| Crystal | Space group | System | Functional | Remark | Volume [Å³ per atom] | observed |
|---|---|---|---|---|---|---|
| MgGa2Al2 | I4/mmm | - | r²SCAN | - | 18.6 | - |
| orthorhombic BaCaMo₄O₈ | Amm2 | - | PBEsol | - | 11.6 | - |
| tetragonal beryllium oxide (BeO) | P4₂/mnm | (110) in-plane biaxial strain of -2% | PET-OMat-S (machine-learned potential) | - | 7.1 | unstrained BeO (P42/mnm): volume = 6.97 Å³/atom (diffraction) |
| Sc5InN6 | Pmmm | - | HSE06 | - | 11.5 | - |
| cubic rubidium hexafluorotantalate (RbTaF₆) | Fm3̄m | ε_[111] = +2%, uniaxial | r²SCAN | - | 26.3 | - |
| tetragonal Mg₅Pd | P4/mmm | - | optB88-vdW | doubtful: it relaxed to a cell whose proportions differ from the given one's by over 8% | 20.0 | - |
| karrooite (magnesium dititanate) | - | - | r²SCAN | - | 11.3 | volume = 11.37 Å³/atom (diffraction) |
| 10H-silicon carbide | P3m1 | (101̄0) in-plane biaxial strain of +0.5% | PET-OMat-S (machine-learned potential) | - | 10.6 | unstrained SiC (P3m1): volume = 10.34 Å³/atom (diffraction) |
| monoclinic AgAlSTe | Cc | - | PET-MAD-S 1.6 (machine-learned potential) | - | 25.6 | - |
| gurimite (barium orthovanadate) | - | - | PET-OMAD-S (machine-learned potential) | - | 15.6 | volume = 15.79 Å³/atom (diffraction) |
| orthorhombic CaAg₂ | Imma | - | PBEsol | - | 22.3 | volume = 23.05 Å³/atom (diffraction) |
| tetragonal NbMo₃ | P4/mmm | - | PBEsol | - | 15.8 | - |